{"formula": "Al1 As3 Sr3", "sg": "No. 64", "xc": "HSE06@PBE", "theoretical smallest direct gap [eV]": 1.655}
{"formula": "ordered Al1.5In0.5O3", "sg": "No. 7", "xc": "PBEsol", "volume [Å³ per atom]": 9.2}
{"formula": "D022 NbAl3", "case": "external pressure of 6 GPa", "xc": "PBE", "volume [Å³ per atom]": 15.3}
{"formula": "Ir3 O8 V1", "sg": "No. 65", "xc": "revTPSS", "remark": "doubtful: it includes the strain energy of another functional's geometry", "energy of formation [eV per atom]": -1.09}
{"formula": "LaLuAl2O6", "sg": "Pmma", "case": "-2.4% biaxial strain in the (010) plane", "xc": "PBE", "lattice constant a [Å]": 7.341, "lattice constant b [Å]": 5.384, "lattice constant c [Å]": 5.203, "density [g/cm³]": 7.490, "mean distance to the nearest neighbour [Å]": 1.959, "shortest distance from Lu to its first shell of neighbours [Å]": 2.199}
{"formula": "fcc Cu", "xc": "CHGNet 0.3.0 (machine-learned potential)", "bulk modulus [GPa]": 171, "expt.": "bulk modulus = 131 GPa (approximate)"}
{"formula": "ordered In0.5Al0.5P0.5Sb0.5", "sg": "No. 156", "case": "-2.4% biaxial strain parallel to (10-10)", "xc": "LDA", "density of states within about 0.2 eV of the Fermi level [states/eV per atom]": 0.089}
{"formula": "PbGeO3", "sg": "Pm-3m", "case": "+1% uniaxial strain along [001]", "xc": "SevenNet-0+D3(BJ) (machine-learned potential)", "energy relative to the unstrained cell [meV/atom]": 0.573, "uniaxial stress, positive in tension [GPa]": 1.574}
{"formula": "B4 N3 P1", "sg": "No. 44", "xc": "GFN1-xTB (tight binding)", "remark": "without LO-TO splitting", "top optical phonon [cm⁻¹]": 1497}
{"formula": "O5 Sr2 Te1 Ti2", "sg": "No. 97", "case": "external pressure of 2 GPa", "xc": "PBEsol", "theoretical band gap [eV]": 0.00}
{"formula": "Cd2 F6 Hg1", "sg": "No. 71", "xc": "LDA", "volume [Å³ per atom]": 12.8}
{"formula": "ordered CuGa0.5Al0.5Te2", "sg": "No. 82", "xc": "LDA", "hole mass (harmonic mean over directions) [m_e]": 0.121}
{"formula": "2H-WS2", "sg": "No. 194", "case": "-0.75% [11-20] uniaxial strain", "xc": "GFN1-xTB (tight binding)", "remark": "doubtful: it relaxed to a cell whose proportions differ from the given one's by over 8%", "hole mass (harmonic mean over directions) [m_e]": 0.651, "energy relative to the unstrained cell [meV/atom]": 0.607, "uniaxial stress, positive in tension [GPa]": -1.514, "expt.": "WS2 (single layer, P63/mmc): hole mass = 0.4 m_e (monolayer, film, 110 K, ARPES)"}
{"formula": "ordered Ge0.5Si2.5N4", "sg": "No. 6", "case": "+3% [010] uniaxial strain", "xc": "PBE", "theoretical band gap [eV]": 3.46}
{"formula": "Ba1 Ge3 In4", "sg": "No. 123", "xc": "PBE", "density [g/cm³]": 6.071, "mean distance to the nearest neighbour [Å]": 2.969, "lattice constant a [Å]": 4.708, "lattice constant c [Å]": 10.05, "mean distance from the Ge site to its first shell of neighbours [Å]": 2.925}
{"formula": "Zr3Fe4Si4", "sg": "Immm", "xc": "PBE", "energy of formation [eV per atom]": -0.70}
{"formula": "wurtzite InP", "case": "external pressure of 1 GPa", "xc": "HSE06@PBE", "theoretical smallest direct gap [eV]": 1.240, "expt.": "InP (P63mc): band gap = 1.42 eV (nanostructure, 300 K, photoluminescence)"}
{"formula": "Ti2SnO", "sg": "Cmmm", "xc": "MACE-MPA-0 (machine-learned potential)", "energy of formation [eV per atom]": -1.18}
{"formula": "YCuTe2", "sg": "P3m1", "case": "-1.2% biaxial strain in the (10-10) plane", "xc": "PBEsol", "lattice constant c [Å]": 6.700, "density [g/cm³]": 6.343, "mean distance to the nearest neighbour [Å]": 2.663, "shortest distance from Cu to its first shell of neighbours [Å]": 2.543, "longest distance from Cu to its first shell of neighbours [Å]": 2.574, "strain normal to the (10-10) plane [%]": 1.032}
{"formula": "S6 Sn2 Zr1", "sg": "No. 12", "case": "under biaxial strain of -2.25% in the (001) plane, other dimensions fixed", "xc": "GLLB-SC", "theoretical smallest direct gap [eV]": 2.290}
{"formula": "ordered W0.25Mo0.75S2", "sg": "No. 44", "case": "-1.2% biaxial strain parallel to (010)", "xc": "PBE+D3(BJ)", "remark": "doubtful", "mean electron mass [electron masses]": 0.53}
{"formula": "8H-ZnS", "sg": "No. 186", "xc": "PET-OMat-S (machine-learned potential)", "volume [Å³ per atom]": 20.2, "expt.": "volume = 19.71 Å³/atom (8-layer polytype, diffraction)"}
{"formula": "ordered Ge0.75Sn0.25", "sg": "No. 225", "xc": "PBEsol", "density of states within about 0.2 eV of the Fermi level [states/eV per atom]": 0.586, "mean Fermi velocity [10⁵ m/s]": 10.99}
{"formula": "Ge2 Pb1 Si1", "sg": "No. 156", "case": "-2.25% [0001] uniaxial strain", "xc": "PBE", "density of states within about 0.2 eV of the Fermi level [states/eV per atom]": 0.134, "energy relative to the unstrained cell [meV/atom]": 4.161, "uniaxial stress, positive in tension [GPa]": -2.093}
{"formula": "La1 Lu1 O6 Ti2", "sg": "No. 123", "xc": "MACE-MPA-0 (machine-learned potential)", "energy of formation [eV per atom]": -3.17}
{"formula": "Bi1 Sn1", "sg": "No. 225", "case": "+2% [110] uniaxial strain", "xc": "PBE+D3(BJ)", "remark": "doubtful: the k-mesh, or the interpolation on it, may be too coarse", "density of states within about 0.2 eV of the Fermi level [states/eV per atom]": 0.585, "mean Fermi velocity [10⁵ m/s]": 12.70}
{"formula": "Ce1 Cu1 Sn1", "sg": "No. 186", "case": "using the CeAgSn cell parameters", "xc": "PBE+D3", "theoretical band gap [eV]": 0.00}
{"formula": "B1 N2 Sc1", "sg": "No. 156", "xc": "PBE", "remark": "doubtful", "mean electron mass [electron masses]": 0.94}
{"formula": "O6 Pb2 Ru1 Zr1", "sg": "No. 12", "xc": "PBE", "volume [Å³ per atom]": 13.5}
{"formula": "Mn1 Te1", "case": "2D sheet, using the CuTe cell parameters", "xc": "PBEsol", "net moment [μB per atom]": 0.74}
{"formula": "Cd3Zn3SSe5", "sg": "P3m1", "xc": "PBE", "lowest optical phonon at the zone centre (negative if imaginary) [cm⁻¹]": 24.06}
{"formula": "Ge2 Ni2 O5", "sg": "No. 164", "xc": "rev-vdW-DF2", "net moment [μB per atom]": 0.25}